{"compound": "AlN (aluminum nitride)", "space_group": "Fm-3m, cubic", "system": "biaxially strained by -0.5% in the (001) plane", "method": "r²SCAN", "elastic strain energy [meV per atom]": 0.743, "mean in-plane stress (negative in compression) [GPa]": -2.682}
{"compound": "Ba4PbO5", "space_group": "I4", "system": "+1% biaxial strain in the (001) plane", "method": "SCAN+rVV10", "mean atomic volume [Å3/atom]": 20.6}
{"compound": "AgCd2Fe", "space_group": "P4/mmm, tetragonal", "system": "+3% biaxial strain parallel to (001), zero out-of-plane strain", "method": "PBEsol+SOC", "density of states N(E) averaged over approximately EF ± 0.2 eV [states/eV per atom]": 0.616, "highest spin moment of any atom [μB]": 2.680, "largest orbital moment magnitude on any atom [μB]": 0.095}
{"compound": "SrClBr", "space_group": "R-3m, rhombohedral", "system": "+1% biaxial strain parallel to (11-20), zero out-of-plane strain", "method": "r²SCAN", "elastic strain energy [meV per atom]": 1.348, "mean in-plane stress (negative in compression) [GPa]": 0.674}
{"compound": "KTaO3", "space_group": "Cmmm", "method": "HSE03", "calculated min. direct gap [eV]": 4.082, "measured": "KTaO3 (Pm-3m): smallest direct gap 4.15 eV (295 K, spectroscopic ellipsometry)"}
{"compound": "RuB (ruthenium monoboride)", "space_group": "I41md, tetragonal", "method": "DFT-LDA", "density of states N(E) averaged over approximately EF ± 0.2 eV [states/eV per atom]": 0.629, "⟨vF⟩ [10⁵ m/s]": 3.198, "total-energy difference E − E_P-6m2 [meV per atom]": 78.45}
{"compound": "YNi4Sn", "space_group": "Cmmm", "method": "PBEsol+SOC", "density of states N(E) averaged over approximately EF ± 0.4 eV [states/eV per atom]": 0.820}
{"compound": "ordered Mg0.25Cd0.75B2", "space_group": "P6/mmm, hexagonal", "method": "HSE", "mean atomic volume [Å3/atom]": 10.6}
{"compound": "LaLu3O6", "space_group": "Pmn21", "system": "+2% biaxial strain in the (100) plane, other dimensions held", "method": "HSE", "calculated min. direct gap [eV]": 4.019}
{"compound": "Hg2CdMgSe4", "space_group": "I-42m, tetragonal", "method": "r²SCAN", "lattice constant a [angstrom]": 6.127, "length of lattice vector c [angstrom]": 12.15, "density [g cm⁻³]": 6.217, "mean distance to the closest neighbouring atom [angstrom]": 2.612}
{"compound": "cubic silicon nitride", "method": "PET-MAD-S 1.6 (machine-learned potential)", "mean atomic volume [Å3/atom]": 8.2, "measured": "Si3N4 (P63/m): volume 10.39 Å³/atom (200 K, diffraction)"}
{"compound": "AgSeO3", "space_group": "P21/m", "method": "HISS", "calculated min. direct gap [eV]": 3.478}